compound & space group & case & theory & result & experiment \\
\hline
Nb$_{8}$In & Fmmm, No. 69 & - & r2SCAN & density of states within about 0.2 eV of the Fermi energy 0.948 states/eV per atom & - \\
MgSi5 & P-6m2 & - & HSE06 & density of states within about 0.2 eV of the Fermi energy 0.374 states/eV per atom & - \\
Fe$_{2}$Zn$_{3}$ & P-3m1, No. 164 & - & r2SCAN & density of states within about 0.2 eV of the Fermi energy 0.508 states/eV per atom; spin polarization P close to the Fermi level -30.56 %; largest on-site spin moment 2.685 μ_B & - \\
Zr$_{2}$CTe & P6$_{3}$/mmc, No. 194 & fixed Zr$_{2}$BTe cell & PBEsol & density of states within about 0.2 eV of the Fermi energy 0.266 states/eV per atom & - \\
MoPt & Pmma & -1% uniaxial strain along [001] & LAK & density of states within about 0.2 eV of the Fermi energy 0.613 states/eV per atom; mean Fermi speed 4.231 10⁵ m/s; energy difference ΔE with respect to the unstrained lattice 2.079 meV atom⁻¹; uniaxial stress σ (positive in tension) -4.028 GPa & - \\
Ca$_{2}$InGaN$_{2}$ & P4mm, No. 99 & pressurized to 9 GPa & PBEsol & density of states within about 0.2 eV of the Fermi energy 0.135 states/eV per atom & - \\
AgAl & P2/m & - & LDA (VWN) & density of states within about 0.2 eV of the Fermi energy 0.343 states/eV per atom & - \\
NiPdZn$_{2}$As$_{2}$ & P-4m2, No. 115 & +1.5% [100] uniaxial strain, lateral dimensions fixed & HSE12s & density of states within about 0.2 eV of the Fermi energy 0.218 states/eV per atom; energy difference ΔE with respect to the unstrained lattice 1.684 meV atom⁻¹; uniaxial stress σ (positive in tension) 2.299 GPa & - \\
Mg3Pd2CuGa3 & P-62m & - & AM05 & density of states within about 0.2 eV of the Fermi energy 0.363 states/eV per atom & - \\
Cd$_{4}$SnSe$_{5}$ & I4/mmm, No. 139 & - & MS1 & density of states within about 0.2 eV of the Fermi energy 0.162 states/eV per atom & - \\
Sc2AsTe & P63/mmc & -1% biaxial strain in the (0001) plane & r2SCAN & density of states within about 0.2 eV of the Fermi energy 0.517 states/eV per atom; energy difference ΔE with respect to the unstrained lattice 2.012 meV atom⁻¹; average in-plane stress (σ$_{xx}$ + σ$_{yy}$)/2 (tensile > 0) -1.458 GPa & - \\
Nb$_{6}$CN$_{2}$ & P-31m, No. 162 & - & HISS+SOC & density of states within about 0.2 eV of the Fermi energy 0.257 states/eV per atom & - \\
NbMo5 & Cmmm & - & HSE03 & density of states within about 0.2 eV of the Fermi energy 0.459 states/eV per atom; G$_{H}$ 129.5 GPa; Hill Young's modulus E$_{H}$ 334.8 GPa; ν$_{H}$ 0.292; longitudinal wave velocity of the polycrystalline aggregate 6.628 km s⁻¹; transverse wave speed c$_{T}$ in a polycrystalline solid 3.591 km s⁻¹ & - \\
CsCl-type ruthenium monoaluminide & - & - & LDA & density of states within about 0.2 eV of the Fermi energy 0.756 states/eV per atom; mean Fermi speed 5.807 10⁵ m/s; G$_{H}$ 119.8 GPa; Hill Young's modulus E$_{H}$ 306.8 GPa; stiffness matrix element C11 357.3 GPa; stiffness matrix element C12 170.7 GPa & shear modulus = 106 GPa (polycrystal, experimental column of Table 8), Young's modulus = 267 GPa (B2) \\
Sc3AlO & Pmmm & - & optB88-vdW & density of states within about 0.2 eV of the Fermi energy 0.602 states/eV per atom & - \\
Zr$_{2}$Ru & P-3m1, No. 164 & fixed Ta$_{2}$Ru cell & AM05 & density of states within about 0.2 eV of the Fermi energy 1.071 states/eV per atom & - \\
Zn$_{2}$LaSi$_{2}$ & P4/mmm, No. 123 & - & HSE06 & density of states within about 0.2 eV of the Fermi energy 0.262 states/eV per atom & - \\
TaSi$_{2}$C$_{3}$ & P3m1, No. 156 & - & PBEsol & density of states within about 0.2 eV of the Fermi energy 0.406 states/eV per atom; G$_{H}$ 99.87 GPa; Hill Young's modulus E$_{H}$ 259.2 GPa; stiffness matrix element C11 414.2 GPa; stiffness matrix element C12 124.1 GPa; stiffness matrix element C13 102.2 GPa & - \\
Cu$_{2}$Pt & Cmcm, No. 63 & - & AM05 & density of states within about 0.2 eV of the Fermi energy 0.308 states/eV per atom & - \\
Ti4ZnInO2 & P-6m2 & +2.4% biaxial strain in the (10-10) plane, other dimensions held & r²SCAN+D3(BJ)-ATM+SOC & density of states within about 0.2 eV of the Fermi energy 0.696 states/eV per atom; energy difference ΔE with respect to the unstrained lattice 16.66 meV atom⁻¹; average in-plane stress (σ$_{xx}$ + σ$_{yy}$)/2 (tensile > 0) 7.807 GPa & - \\
CrGa$_{2}$S$_{4}$ & P-3m1, No. 164 & - & PBEsol & density of states within about 0.2 eV of the Fermi energy 0.539 states/eV per atom; spin polarization P close to the Fermi level 67.66 %; largest on-site spin moment 3.784 μ_B & - \\
BaAu & P6$_{3}$/mmc, No. 194 & fixed BaIr cell & r2SCAN & density of states within about 0.2 eV of the Fermi energy 0.753 states/eV per atom; mean Fermi speed 4.148 10⁵ m/s; direction-averaged Drude plasma frequency 3.804 eV; ħω_p,ab 3.031 eV; Drude ħω_p (c-axis component) 5.002 eV; directionally averaged resistivity–mean free path product 17.67 10⁻¹⁶ Ω m² & - \\
GeSi$_{3}$C$_{3}$Sn & Pmm2, No. 25 & - & HSE06 & density of states within about 0.2 eV of the Fermi energy 0.141 states/eV per atom & - \\
LuTi$_{2}$Ga$_{4}$ & I4/mmm, No. 139 & - & vdW-DF2 & density of states within about 0.2 eV of the Fermi energy 0.815 states/eV per atom & - \\